Formula & Symmetry & Case & Method & Remark & Result & observed \\
\hline
Cs3KV4N8 & P-4m2 & - & r2SCAN meta-GGA & - & mean atomic volume 17.9 Å^3/atom & - \\
orthorhombic RbIO$_3$ & Pmn2$_1$, orthorhombic & substitutional fluorine on the oxygen site (2-fold site), 1 in 24 & HSE06 hybrid DFT & - & ΔE$_{sub}$ -0.67 eV & - \\
Pt4Zn3Ga & I4/mmm & (100) surface, 10.0 Å film & DFT (PBEsol) & - & E$_{vac}$ − E$_F$ 4.86 eV & - \\
monoclinic Ag$_2$GeSeTe$_2$ & Cm, monoclinic & substitutional boron on the germanium site, 1 in 6 & DFT-LDA & doubtful: it includes the strain energy of another functional's geometry & ΔE$_{sub}$ 0.90 eV & - \\
monoclinic In$_3$AlGa$_3$P$_2$As$_5$ & Cm, monoclinic & - & HSE06 hybrid DFT & - & E$_f$ -0.43 eV atom⁻¹ & - \\
hexagonal molybdenum telluride (MoTe$_2$) & P6$_3$mc, hexagonal & two-dimensional crystal, 3 layers & DFT-LDA & - & calculated lowest direct bandgap 1.155 eV & MoTe2 (P63/mmc): smallest direct gap = 1.06 eV (roughly, as the A exciton's energy, at an unstated temperature, by spectroscopic ellipsometry, on exfoliated multilayer flakes) \\
trigonal zirconium titanium vanadium sulfide (Zr$_2$TiVS$_8$) & P$\bar{3}$m1, trigonal & substitutional selenium on the sulfur site (site 1 of 4), 1 in 24 & rev-vdW-DF2 & - & cell spin magnetic moment 3.059 μ_B; maximum spin magnetic moment on a single atom 1.111 μ_B & - \\
enargite-type Cu$_3$PSe$_4$ & - & substitutional tin on the phosphorus site, 1 in 4 & DFT-LDA & doubtful: it includes the strain energy of another functional's geometry & ΔE$_{sub}$ -0.68 eV & - \\
tetragonal CaAuBi$_2$ intermetallic & P4/nmm, tetragonal & (101) face, 12.6 Å film & DFT-LDA & - & N(E) within ~0.2 eV of E$_F$ 0.402 states/eV per atom & - \\
orthorhombic zirconium aluminum oxide (Zr$_3$AlO) & Cmcm, orthorhombic & neutral aluminum self-interstitial, 30-atom cell & r2SCAN+SOC & - & N(E) within ~0.4 eV of E$_F$ 0.555 states/eV per atom & - \\
rhombohedral Y$_4$CuZn$_2$Ga intermetallic & R$\bar{3}$m, rhombohedral & - & HSE06 hybrid DFT & - & calculated energy band gap 0.00 eV & - \\
tetragonal CrPt$_2$Ni intermetallic & I$\bar{4}$m2, tetragonal & substitutional silver on the nickel site, 1 in 8 & PBEsol+DMFT & - & largest persistent d-electron local moment in the paramagnet 2.921 μ_B; instantaneous d-shell moment (maximum over sites) 3.344 μ_B & - \\
ZrTiGe2Te2 & P4mm & - & HSE06 hybrid DFT & - & calculated energy band gap 0.00 eV & - \\
L12 FePd$_3$ & Pm$\bar{3}$m, cubic & - & SevenNet-l3i5 (machine-learned potential) & - & mean atomic volume 14.8 Å^3/atom & - \\
trigonal BeZn$_2$SeTe$_2$ & P3m1, trigonal & - & HISS & - & calculated lowest direct bandgap 2.174 eV & - \\
In2Ga2Se3Te & Pm & sheet, 2 layers & r2SCAN+D3(BJ) & doubtful & IP 5.55 eV & - \\
orthorhombic PtAg intermetallic & Pmmn, orthorhombic & (010) face, 11.8 Å film & DFT (PBEsol) & - & mean nearest-neighbor separation 2.734 Å; geometric slab thickness excluding atomic radii 9.655 Å; smallest interatomic separation 2.692 Å & - \\
orthorhombic HfFe$_6$Ga$_6$ intermetallic & Immm, orthorhombic & neutral gallium vacancy defect (site 1 of 3), 26-atom cell, from the pure elements & HSE06 hybrid DFT & doubtful: it includes the strain energy of another functional's geometry & defect formation enthalpy ΔH$_f$ 2.04 eV & - \\
tetragonal vanadium tungsten silicide (VW$_4$Si$_3$) & I4/mcm, tetragonal & (101) face, 10.7 Å film & r2SCAN meta-GGA & - & N(E) within ~0.2 eV of E$_F$ 0.679 states/eV per atom & - \\
monoclinic nickel tin telluride (NiSnTe$_4$) & P2/m, monoclinic & neutral tin vacancy defect, 24-atom cell, from the pure elements & r2SCAN meta-GGA & doubtful: it includes the strain energy of another functional's geometry & defect formation enthalpy ΔH$_f$ 0.64 eV & - \\
TiTaAlN & P-6m2 & - & MVS & - & N(E) within ~0.4 eV of E$_F$ 0.409 states/eV per atom & - \\
tetragonal lanthanum aluminum oxide (La$_3$Al$_2$O$_7$) & I4/mmm, tetragonal & substitutional tin on the aluminum site, 1 in 8 & DFT (PBEsol) & - & ΔE$_{sub}$ 6.89 eV & - \\
NbGeAs & P4/nmm & neutral Nb-on-Ge antisite, 24-atom cell & DFT (PBEsol) & - & N(E) within ~0.4 eV of E$_F$ 0.372 states/eV per atom & - \\
InAlN2 & Pmm2 & Sc substituting for In (site 1 of 2), 1 in 12 & HSE06 hybrid DFT & doubtful: it includes the strain energy of another functional's geometry & ΔE$_{sub}$ -3.91 eV & - \\
rhombohedral Ag$_7$Cu$_3$ intermetallic & R$\bar{3}$m, rhombohedral & - & SOGGA & - & N(E) within ~0.4 eV of E$_F$ 0.290 states/eV per atom & - \\
ZnInGa & C2/m & - & PET-OMAD-S (machine-learned potential) & - & lowest zone-center optical phonon frequency (negative if imaginary) 57.90 1/cm & - \\
orthorhombic lanthanum bismuth antimonide (LaBi$_2$Sb$_2$) & Cmcm, orthorhombic & (100) face, 4.5 Å film & r2SCAN meta-GGA & - & N(E) within ~0.2 eV of E$_F$ 0.291 states/eV per atom & - \\
tetragonal lithium yttrium fluoride (LiYF$_4$) & I4$_1$/a, tetragonal & substitutional hafnium on the yttrium site, 1 in 4 & r2SCAN+D3(BJ) & - & calculated widest DOS gap near the Fermi level E$_F$ 7.216 eV; calculated energy of the lowest unoccupied state relative to the highest occupied state 1.506 eV & undoped LiYF4 (I41/a): band gap = 10.48 eV \\
hexagonal AuCu$_6$In intermetallic & P$\bar{6}$m2, hexagonal & neutral copper vacancy defect (site 1 of 2), 24-atom cell, from the pure elements & DFT (PBEsol) & - & defect formation enthalpy ΔH$_f$ 0.78 eV & - \\
monoclinic Zr$_2$Ta$_4$C$_5$Si & Pm, monoclinic & neutral nitrogen interstitial, 24-atom cell & AM05 & - & N(E) within ~0.4 eV of E$_F$ 0.323 states/eV per atom & - \\
SnGeTe2S2 & C2 & - & PET-MAD-S 1.6+D3(BJ) (machine-learned potential) & - & mean atomic volume 30.4 Å^3/atom & - \\
orthorhombic lanthanum nickel zinc silicide (La$_2$Ni$_3$ZnSi$_4$) & C222, orthorhombic & substitutional manganese on the nickel site (5-fold site), 1 in 9 & r2SCAN meta-GGA & - & N(E) within ~0.4 eV of E$_F$ 0.424 states/eV per atom; spin polarization P close to the Fermi level -3.15 %; cell spin magnetic moment 3.272 μ_B; maximum spin magnetic moment on a single atom 3.413 μ_B & - \\